DFT results

Compound & Space group & System & observed & Method & Result \\
\hline
wurtzite ZnS & P63mc & -1% uniaxial strain along [0001] & unstrained ZnS (wurtzite 2H, P63mc): density 4.09 g/cm³ (X-ray density); unstrained ZnS (wurtzite, P63mc): a = 3.822, c = 6.26 Å (300 K) & PBEsol & lattice parameter along the a axis 3.793 Å; unit-cell edge length c 6.149 Å; density 4.223 g/cc; mean NN distance 2.315 Å; shortest S–neighbor distance in the first coordination shell 2.315 Å; longest S bond length in the first coordination shell 2.318 Å \\
Ga₃P₂As & I4̄m2 & - & - & PBEsol & lattice parameter along the a axis 3.900 Å; unit-cell edge length c 16.51 Å; density 4.577 g/cc; mean NN distance 2.377 Å \\
ferroelectric LiNbO3 & R3c & at 4 GPa & LiNbO3 (R3c) at ambient pressure: a = 5.148, c = 13.867 Å (stoichiometric composition), density 4.65 g/cm³ (single crystal, 298 K) & PBEsol & lattice parameter along the a axis 5.073 Å; unit-cell edge length c 13.70 Å; density 4.825 g/cc; mean NN distance 1.905 Å; shortest Li–neighbor distance in the first coordination shell 2.004 Å; longest Li bond length in the first coordination shell 2.209 Å \\
L12 Ni₃Ge & - & - & a = 3.574 Å (polycrystal, powder X-ray diffraction) & PBEsol & lattice parameter along the a axis 3.525 Å; density 9.430 g/cc; mean NN distance 2.492 Å; shortest Ni–neighbor distance in the first coordination shell 2.492 Å; longest Ni bond length in the first coordination shell 2.492 Å \\
fluorite CaF₂ & - & - & a = 5.463 Å (fluorite), density 3.18 g/cm³ (CaF2 type) & PBEsol & lattice parameter along the a axis 5.426 Å; density 3.245 g/cc; mean NN distance 2.350 Å; average distance d_avg from Ca to the 8 nearest atoms 2.350 Å \\
AuIn₂ & Fm3̄m & - & a = 6.5 Å (C1 (fluorite or antifluorite type)), density 10.3 g/cm³ & PBEsol & lattice parameter along the a axis 6.544 Å; density 10.11 g/cc; mean NN distance 2.834 Å; shortest Au–neighbor distance in the first coordination shell 2.834 Å; longest Au bond length in the first coordination shell 2.834 Å \\
beta-MoB & - & - & a = 3.142, b = 8.496, c = 3.072 Å (on the paper's own axes), density 8.4 g/cm³ (β) & PBEsol & lattice parameter along the a axis 3.131 Å; cell parameter along the b axis 8.461 Å; unit-cell edge length c 3.069 Å; density 8.721 g/cc; mean NN distance 2.074 Å \\
NaCl-type CaSe & - & under 3 GPa pressure & CaSe (Fm-3m): a = 5.91 Å (host lattice for dilute Eu2+ doping); CaSe (Fm-3m) at ambient pressure: density 3.8 g/cm³ & PBEsol & lattice parameter along the a axis 5.762 Å; density 4.134 g/cc; mean NN distance 2.881 Å; shortest Se–neighbor distance in the first coordination shell 2.881 Å; longest Se bond length in the first coordination shell 2.881 Å; (V − V0)/V0 -5.063 % \\
NaSbF₆ & Fm3̄m & - & a = 8.201 Å (cubic, single crystal) & r2SCAN & lattice parameter along the a axis 8.274 Å; density 3.034 g/cc; mean NN distance 1.936 Å \\
vacancy-ordered double perovskite Rb2SnCl6 & Fm-3m & at 1 GPa & Rb2SnCl6 (K2PtCl6 type (J11), Fm-3m) at ambient pressure: a = 10.12 Å & r2SCAN & lattice parameter along the a axis 9.969 Å; density 3.368 g/cc; mean NN distance 2.681 Å; shortest Rb–neighbor distance in the first coordination shell 3.525 Å; longest Rb bond length in the first coordination shell 3.525 Å; (V − V0)/V0 -5.408 % \\
PbTiO₃ & P4mm & under 4 GPa pressure & PbTiO3 (tetragonal perovskite (E2_1), P4mm) at ambient pressure: a = 3.9, c = 4.14 Å; PbTiO3 (tetragonal, P4mm) at ambient pressure: density 7.999 g/cm³ (single crystal) & PBEsol & lattice parameter along the a axis 3.872 Å; unit-cell edge length c 3.988 Å; density 8.415 g/cc; mean NN distance 2.013 Å; shortest Pb–neighbor distance in the first coordination shell 2.554 Å; longest Pb bond length in the first coordination shell 2.753 Å \\
hcp Ti & - & -0.8% equibiaxial strain in (0001) & unstrained Ti (hcp, P63/mmc): a = 2.95, c = 4.69 Å (293 K, derived from rounded cell volume and c/a); unstrained Ti (α, hcp, P63/mmc): density 4.51 g/cm³ (293 K) & PBEsol & lattice parameter along the a axis 2.879 Å; unit-cell edge length c 4.617 Å; density 4.798 g/cc; mean NN distance 2.845 Å; shortest Ti–neighbor distance in the first coordination shell 2.845 Å; longest Ti bond length in the first coordination shell 2.879 Å \\